DFT results

At the r2SCANh level, Al4PAs3 (space group Pmm2) (-1.6% biaxial strain in the (001) plane) shows a calculated electronic band gap of 1.98 eV.

At the PBEsol level, trigonal ordered Hg₀.₅Zn₀.₅Se (space group #156) (+2% axial strain along [0001] at fixed cross-section) shows a frequency of the lowest Γ-point optical mode (negative values denote imaginary frequencies) of 31.60 1/cm.

At the PBEsol level, rhombohedral ordered Cd₀.₅Hg₀.₅S (space group #160) shows an atomic volume of 25.2 Å^3/atom.

According to TPSS, rhombohedral Ti₂SiN (space group #166) ((112̄0) in-plane biaxial strain of +0.75%) has a DOS within ~0.2 eV of E_F of 0.655 states/eV per atom and an average v_F of 4.041 10⁵ m/s.

According to PBE, orthorhombic RbLuTi₂O₆ (space group #38) (remark: doubtful) has an average electron effective mass of 2.86 m_e.

According to PBEsol, cubic Li₆NBr₃ (space group #225) has an atomic volume of 17.5 Å^3/atom. In experiments on it, the volume is 17.59 Å³/atom (diffraction).

According to PBE, baddeleyite-type HfO₂ ((010) in-plane biaxial strain of -4.5%) has a m_h* (harmonic average over directions) of 1.023 m_e and an average in-plane stress (σ_xx + σ_yy)/2 (tensile > 0) of -12.71 GPa.

At the PBE+U level, GdSm3Co14C6 (space group P6/mmm) shows an a-axis lattice constant of 5.019 Å and a unit-cell edge length c of 12.55 Å.

According to PBE, trigonal TaNbCN (space group #156) ([11̄00] axis strained uniaxially by +1%) has a DOS within ~0.2 eV of E_F of 0.525 states/eV per atom, an average v_F of 3.639 10⁵ m/s, an elastic strain energy of 1.518 meV atom⁻¹ and a stress along the uniaxial loading direction (positive for tension) of 4.495 GPa.

According to PBE, tetragonal Mn₆AuInC₂ (space group #123) has a ΔE_f of -0.03 eV/atom.

At the PBEsol level, Pb2HfSnO6 (space group I4/m) shows a ΔE_f of -2.09 eV/atom.

According to PBEsol, hexagonal LuAl₃C₃ (space group #194) (at the lattice parameters of ScAl₃C₃) has a DOS within ~0.4 eV of E_F of 0.045 states/eV per atom.

According to optB88-vdW, trigonal ordered Sc₀.₅In₀.₅N (space group #156) has an average electron effective mass of 0.20 m_e.

At the LDA level, trigonal ordered ZrSe₀.₅Te₁.₅ (space group #156) (remark: doubtful: it includes the strain energy of another functional's geometry) shows a ΔE_f of -0.86 eV/atom.

At the PBE level, tetragonal Bi₂RuAlO₆ (space group #87) shows a DOS within ~0.2 eV of E_F of 0.493 states/eV per atom, a spin polarization P close to the Fermi level of -88.23 % and a largest single-site spin moment (m_max) of 0.611 Bohr magnetons.

According to PBEsol, Mg2SeSO8 (space group Amm2) has an average electron effective mass of 0.68 m_e.